Relaxed structures from a DFT study of interstitial Ta in AlSb (F-43m)

They can include metastable forms and reference structures, such as a clean host or a free molecule. Learned potentials proposed many of the starting structures, and made any amorphous part.

A periodic cell (Al27Sb27Ta, charge -3), relaxed in DD-RSH-CAM:
55
Lattice="9.2372 0 -9.2372 0 9.2372 -9.2372 9.2372 9.2372 0" pbc="T T T"
Al 12.343 12.318 -18.445
Sb 13.901 13.876 -16.971
Sb 10.813 10.768 -16.898
Sb 16.941 16.962 -16.937
Al 9.277 12.321 -15.366
Al 12.334 15.387 -15.385
Al 18.458 15.391 -15.4
Sb 10.755 7.697 -13.852
Sb 7.698 10.789 -13.867
Ta 13.854 13.881 -13.857
Sb 16.953 13.861 -13.902
Sb 13.851 16.993 -13.862
Sb 13.866 10.74 -13.846
Sb 10.76 13.869 -13.802
Al 12.305 6.163 -12.299
Al 9.215 9.226 -12.319
Al 12.342 12.281 -12.31
Al 18.436 12.312 -12.346
Al 9.254 15.398 -12.31
Al 15.366 15.386 -12.341
Sb 10.761 4.58 -10.768
Sb 7.681 7.666 -10.804
Sb 13.853 7.705 -10.755
Sb 4.611 10.789 -10.778
Sb 10.756 10.76 -10.765
Sb 16.911 10.758 -10.801
Sb 7.711 13.871 -10.773
Sb 10.776 16.963 -10.771
Sb 13.821 13.871 -10.738
Al 6.16 9.227 -9.263
Al 15.37 12.31 -9.267
Al 9.246 0.028 -9.229
Al 9.235 6.125 -9.242
Al 12.309 9.229 -9.218
Al 9.24 12.297 -9.236
Al 6.17 15.4 -9.231
Al 12.309 15.398 -9.243
Sb 7.712 4.581 -7.709
Sb 4.622 7.708 -7.716
Sb 10.781 7.672 -7.684
Sb 7.714 10.759 -7.715
Sb 13.857 10.791 -7.7
Sb 10.769 13.872 -7.701
Al 6.141 0.014 -6.153
Al 3.083 3.088 -6.155
Al 6.171 6.163 -6.175
Al 9.257 9.229 -6.163
Al 6.135 12.281 -6.162
Al 3.119 9.197 -6.115
Sb 4.619 4.655 -4.619
Sb 7.722 7.698 -4.624
Sb 10.774 10.792 -4.614
Al 3.088 0.014 -3.095
Al 6.155 3.087 -3.082
Al 6.13 9.192 -3.11

A periodic cell (Al27Sb27Ta, charge -2, net moment 1 μB), relaxed in DD-RSH-CAM:
55
Lattice="9.2372 0 -9.2372 0 9.2372 -9.2372 9.2372 9.2372 0" pbc="T T T"
Al 12.34 12.323 -18.45
Sb 13.894 13.882 -16.963
Sb 10.798 10.781 -16.915
Sb 16.945 16.959 -16.938
Al 9.267 12.325 -15.369
Al 12.335 15.393 -15.384
Sb 10.765 7.694 -13.865
Sb 7.699 10.782 -13.867
Ta 13.855 13.873 -13.856
Sb 16.952 13.868 -13.889
Sb 13.854 16.987 -13.858
Sb 13.867 10.743 -13.848
Sb 10.762 13.88 -13.815
Al 12.312 6.165 -12.308
Al 9.222 9.22 -12.325
Al 6.163 12.317 -12.312
Al 12.324 12.281 -12.308
Al 18.446 12.317 -12.34
Al 9.253 15.397 -12.301
Al 15.369 15.387 -12.338
Sb 10.774 4.595 -10.777
Sb 7.679 7.667 -10.8
Sb 13.865 7.699 -10.763
Sb 4.609 10.781 -10.776
Sb 10.764 10.758 -10.774
Sb 16.923 10.774 -10.788
Sb 7.71 13.864 -10.77
Sb 10.772 16.961 -10.767
Sb 13.827 13.874 -10.747
Al 6.153 9.222 -9.254
Al 15.375 12.317 -9.26
Al 9.243 0.025 -9.231
Al 9.234 6.134 -9.242
Al 12.316 9.225 -9.226
Al 9.238 12.297 -9.24
Al 6.179 15.397 -9.228
Al 12.3 15.392 -9.245
Sb 7.7 4.596 -7.698
Sb 4.61 7.699 -7.709
Sb 10.785 7.671 -7.686
Sb 7.707 10.757 -7.711
Sb 13.86 10.784 -7.703
Sb 10.765 13.861 -7.706
Al 6.165 6.165 -6.164
Al 9.249 9.225 -6.157
Al 15.387 9.24 -6.159
Al 6.153 12.28 -6.168
Al 12.314 12.319 -6.162
Al 9.223 15.388 -6.171
Al 3.098 9.225 -6.139
Sb 4.62 4.631 -4.618
Sb 7.713 7.696 -4.611
Sb 10.772 10.785 -4.614
Al 6.149 9.221 -3.089
Al 12.316 9.24 -3.087

A periodic cell (Al27Sb27Ta, charge -1, net moment 2 μB), relaxed in DD-RSH-CAM:
55
Lattice="9.2372 0 -9.2372 0 9.2372 -9.2372 9.2372 9.2372 0" pbc="T T T"
Al 12.331 12.326 -18.458
Sb 13.912 13.857 -16.957
Sb 10.791 10.792 -16.919
Sb 16.946 16.968 -16.94
Al 12.333 9.247 -15.376
Al 9.252 12.323 -15.38
Al 12.337 15.395 -15.369
Sb 10.771 7.694 -13.869
Sb 7.703 10.788 -13.856
Sb 13.859 10.836 -13.854
Sb 16.957 13.844 -13.908
Ta 13.854 13.87 -13.857
Sb 13.855 17.026 -13.856
Sb 10.751 13.857 -13.803
Al 12.313 6.166 -12.311
Al 9.21 9.202 -12.333
Al 15.381 9.245 -12.332
Al 9.245 15.401 -12.282
Al 15.367 15.388 -12.347
Al 12.25 12.281 -12.247
Sb 10.777 4.606 -10.779
Sb 7.676 7.652 -10.803
Sb 13.869 7.696 -10.771
Sb 4.618 10.787 -10.77
Sb 16.923 10.789 -10.789
Sb 7.713 13.853 -10.763
Sb 10.77 16.97 -10.767
Sb 10.739 10.702 -10.745
Sb 13.809 13.853 -10.748
Al 6.143 9.203 -9.266
Al 9.24 0.036 -9.234
Al 9.234 6.135 -9.241
Al 12.329 9.206 -9.214
Al 9.241 12.283 -9.239
Al 15.383 12.321 -9.25
Al 6.194 15.401 -9.23
Al 12.285 15.399 -9.242
Sb 7.697 4.606 -7.695
Sb 4.606 7.699 -7.702
Sb 10.793 7.654 -7.684
Sb 7.739 10.7 -7.739
Sb 13.855 10.787 -7.704
Sb 10.763 13.852 -7.71
Al 6.164 0.023 -6.165
Al 3.078 3.088 -6.162
Al 6.163 6.168 -6.162
Al 6.225 12.27 -6.233
Al 9.229 15.394 -6.187
Al 9.265 9.202 -6.148
Sb 4.62 4.633 -4.618
Sb 7.705 7.696 -4.605
Sb 10.77 10.788 -4.623
Al 3.07 0.024 -3.075
Al 6.162 3.087 -3.074
Al 9.223 12.319 -3.094

A periodic cell (Al27Sb27Ta, charge -1), relaxed in DD-RSH-CAM with forces of up to 0.11 eV/Å left:
55
Lattice="9.2372 0 -9.2372 0 9.2372 -9.2372 9.2372 9.2372 0" pbc="T T T"
Sb 13.896 13.88 -16.953
Sb 10.786 10.797 -16.925
Sb 16.946 16.965 -16.941
Al 12.317 9.249 -15.394
Al 9.26 12.325 -15.369
Al 12.332 15.395 -15.385
Al 15.392 18.469 -15.396
Sb 10.774 7.689 -13.877
Sb 7.696 10.779 -13.86
Sb 13.864 10.751 -13.851
Ta 13.855 13.877 -13.855
Sb 16.948 13.875 -13.887
Sb 13.856 16.972 -13.856
Sb 10.765 13.883 -13.817
Al 12.318 6.164 -12.316
Al 9.226 9.212 -12.335
Al 15.402 9.249 -12.312
Al 6.165 12.318 -12.309
Al 12.299 12.288 -12.296
Al 9.254 15.398 -12.29
Al 15.372 15.389 -12.335
Sb 10.784 4.602 -10.788
Sb 7.682 7.665 -10.795
Sb 13.878 7.691 -10.775
Sb 10.771 10.746 -10.778
Sb 4.614 10.777 -10.779
Sb 16.933 10.793 -10.779
Sb 7.707 13.862 -10.769
Sb 13.825 13.875 -10.758
Sb 10.77 16.966 -10.767
Al 15.373 12.318 -9.256
Al 12.289 15.393 -9.251
Al 9.241 0.03 -9.233
Al 9.234 6.131 -9.241
Al 6.142 9.211 -9.25
Al 12.331 9.214 -9.23
Al 3.103 12.323 -9.218
Al 9.237 12.309 -9.239
Al 6.187 15.399 -9.223
Sb 7.688 4.602 -7.689
Sb 4.597 7.69 -7.701
Sb 10.786 7.666 -7.69
Sb 7.7 10.745 -7.705
Sb 13.857 10.777 -7.698
Sb 10.769 13.857 -7.704
Al 6.159 6.165 -6.158
Al 6.178 12.287 -6.18
Al 12.313 12.318 -6.163
Al 9.221 15.391 -6.183
Al 9.246 9.213 -6.144
Sb 4.62 4.618 -4.618
Sb 7.702 7.691 -4.598
Sb 10.776 10.778 -4.619
Al 12.315 9.232 -3.083
Al 9.216 12.318 -3.105
